C10H8CoN2S2 (C2/c): calculated and measured properties

Volume: calculated: r2SCAN+rVV10 11.8 Å³/atom | measured: 13.15 Å³/atom (298 K, diffraction)